{"compound": "HfZrSn₂S₈", "space_group": "Cm", "method": "optB88-vdW", "computed E_g [eV]": 1.10}
{"compound": "NaLi₂BiI₆", "space_group": "R3", "method": "WC", "computed E_g [eV]": 2.52}
{"compound": "Pt3Al", "space_group": "P-6m2", "method": "GGA-PBEsol", "computed E_g [eV]": 0.00}
{"compound": "niobium arsenide", "space_group": "I4₁md", "system": "-1.2% equibiaxial strain in (100)", "method": "HISS+SOC", "computed E_g [eV]": 0.00, "lab value": "unstrained NbAs (I41md): band gap 0 eV (a metal, no gap)"}
{"compound": "Ba3La3YO9", "space_group": "R3", "method": "HSE06 hybrid DFT", "computed E_g [eV]": 4.33}
{"compound": "lanthanum tantalate", "space_group": "I4₁/a", "system": "+2.4% equibiaxial strain in (001)", "method": "r2SCANh+SOC", "computed E_g [eV]": 6.02}
{"compound": "BaAg₂SnS₄", "space_group": "I222", "system": "uniaxial strain ∥ [010]: -2.4%", "method": "GW (G0W0 from HSE06)", "computed E_g [eV]": 1.73, "lab value": "unstrained BaAg2SnS4 (orthorhombic, I222): band gap 1.88 eV (single crystal)"}
{"compound": "RbOsF₆", "space_group": "R3̄", "method": "HSE06 hybrid DFT", "computed E_g [eV]": 3.67}
{"compound": "InGa4P2As3", "space_group": "R3m", "system": "+2.4% biaxial strain in the (0001) plane", "method": "TASK", "computed E_g [eV]": 1.23}
{"compound": "In₂Ga₂As₃P", "space_group": "C2", "method": "GGA-PBEsol", "computed E_g [eV]": 0.22}
{"compound": "PtNi₃", "space_group": "R3̄m", "method": "SOGGA11", "computed E_g [eV]": 0.00}
{"compound": "La₄NiPt₃Si₄", "space_group": "C2", "system": "P = 1.5 GPa", "method": "HSE06 hybrid DFT", "computed E_g [eV]": 0.00}
{"compound": "In₅AlAs₂Sb₄", "space_group": "P3m1", "system": "+1% equibiaxial strain in (0001)", "method": "B3PW91", "computed E_g [eV]": 0.43}
{"compound": "mercuric fluoride", "space_group": "Pnma", "method": "HSE06 hybrid DFT", "computed E_g [eV]": 2.66}
{"compound": "tellurium trioxide", "space_group": "P6₃22", "method": "GGA-PBEsol", "remark": "doubtful: the gap is so narrow that the bands may be crossed or inverted", "computed E_g [eV]": 0.10, "lab value": "TeO3 (VF3-type rhombohedral (phase I, beta-TeO3), R-3c): band gap 3.25 eV (powder)"}
{"compound": "TaTi₂N₃", "space_group": "P6₃mc", "system": "lattice parameters set to TaW₂N₃ values", "method": "HSE06 hybrid DFT", "computed E_g [eV]": 0.00}